Simulation summary

formula, symmetry, case, method, remark, result, measured
CuPt-ordered GaP0.5As0.5, -, +1% [11-20] uniaxial strain, PET-OMAD-S (machine-learned potential), -, V/N 21.5 Å³/atom, -
Br2Cl3F3, "Cm, No. 8", under biaxial strain of +2.25% in the (001) plane, HSE06@PBE, -, calculated smallest valence-to-conduction band gap at the same k-point 3.160 eV, -
cesium strontium chloride, "Cm, No. 8", "uniaxial strain ∥ [100]: +1.5%, transverse dimensions constant", PBEsol, -, conduction-band effective mass 0.42 m_0, -
PbZnSe2, "R3m, No. 160", -, HSE06@PBE, -, calculated VBM–CBM gap 1.24 eV, -
Ba2CoB6O12, R-3, -, PBEsol, -, maximum local spin moment 2.535 μB, -
TiB12C2, "R-3m, No. 166", -, PET-OMAD-S (machine-learned potential), -, bulk modulus B 209 GPa, -
ordered Sc0.25Al0.75N, "Pm-3m, No. 221", +1% [110] uniaxial strain, PBEsol, -, D_calc 4.086 g/cm^3; average nearest-neighbor distance 2.086 angstrom; shortest bond length from Al to its first coordination sphere 2.086 angstrom; longest Al bond length in the first coordination shell 2.105 angstrom; mean transverse strain ε_trans -0.165 %, -
ordered MnS0.5Te0.5, "R-3m, No. 166", +2.4% [0001] uniaxial strain, SCAN, doubtful, mean density of states in a window of roughly ±0.2 eV centred on EF 0.102 states/eV per atom, -
Mn2Cu3, "C2/m, No. 12", -, PW91, -, mean density of states in a window of roughly ±0.2 eV centred on EF 0.742 states/eV per atom; spin polarization near EF -23.00 %; maximum local spin moment 2.933 μB, -
ordered Ba0.5Sr0.5ZrO3, "Amm2, No. 38", under biaxial strain of -0.5% in the (001) plane, SevenNet-0 (machine-learned potential), -, energy difference ΔE with respect to the unstrained lattice 0.681 meV atom⁻¹; ⟨σ∥⟩ (tension positive) -1.455 GPa, -
zirconium(IV) molybdate, "C2/c, No. 15", "uniaxial strain ∥ [100]: +2%, transverse dimensions constant", SevenNet-0 (machine-learned potential), -, energy difference ΔE with respect to the unstrained lattice 2.595 meV atom⁻¹; axial stress under uniaxial loading (tensile positive) 2.987 GPa, -
Ba2BiTaO6, "Pmm2, No. 25", at the lattice parameters of Pb2BiTaO6, PBE, -, calculated smallest valence-to-conduction band gap at the same k-point 2.151 eV, "Ba2BiTaO6 (R-3): band gap = 3.2 eV (film, 40 nm, optical absorption)"